Computed values

r²SCAN run on LaRu2AsP [I4mm] finished: volume = 18 Å³/atom
PBEsol run on NbNi7 [Fm-3m] finished: volume = 11 Å³/atom
PBEsol run on Ta2Au3 [I4/mmm] finished: volume = 17 Å³/atom
BEEF-vdW run on Ti5Al11 [P4mm], +1.2% uniaxial deformation along [110] finished: volume = 16 Å³/atom
PBEsol run on CsKPH5 [Cm] finished: volume = 18 Å³/atom
PBEsol run on CaAg2 [Imma], +1% (001) biaxial strain finished: volume = 23 Å³/atom [expt.: unstrained CaAg2 (Imma): volume 23.05 Å³/atom (diffraction)]
r²SCAN run on Sc3Ni2Ag [P4/mmm], +1.2% (100) biaxial strain finished: volume = 17 Å³/atom
HISS+SOC run on TiMo [Pmmn] finished: volume = 16 Å³/atom
PBEsol run on HgIn4Bi4Te [R3m] finished: volume = 37 Å³/atom
rev-vdW-DF2 run on MgCdSn4O6 [Pm], +2% biaxial strain in the (001) plane finished: volume = 18 Å³/atom
r²SCAN run on TlNaZn3O4 [Cm] finished: volume = 14 Å³/atom
MACE-MPA-0 (machine-learned potential) run on CuAlS2 [R3m] finished: volume = 20 Å³/atom [expt.: CuAlS2 (I-42d): volume 18.57 Å³/atom (diffraction)]